| Crystal | Symmetry | System | measured | Functional | Result |
|---|---|---|---|---|---|
| monoclinic Cr3RuO8H2 | #12 | - | - | r²SCAN | magnetization M 0.43 μB/atom |
| cubic Rh3Ru3Sc8Si2 | #221 | - | - | r²SCAN | magnetization M 0.00 μB/atom |
| NaH2PO4·H2O | Pna21 | - | - | r²SCAN | elastic shear modulus 17 GPa; elastic modulus 44 GPa |
| HgNiF6 | R-3 | - | - | r2SCAN+U | magnetization M 0.00 μB/atom |
| tetragonal Ir3NiFe2Mn2 | #99 | - | - | r²SCAN | E_f -0.25 eV per atom |
| BaCrSe2 | Pmmn | - | - | r²SCAN | V/N 27.6 A^3/atom |
| rhombohedral LuTmO3 | #155 | U: 5, valence: 3 | - | r2SCAN+U, with Tm³⁺ and U = 5 eV | uppermost filled 4f level position calculated with r2SCAN + Hubbard U -1.9 eV; r2SCAN+U energy of the lowest unoccupied 4f state 4.4 eV |
| Föppl-structure dilithium peroxide | - | - | volume 8.37 Å³/atom (diffraction) | GGA-PBE | V/N 8.3 A^3/atom |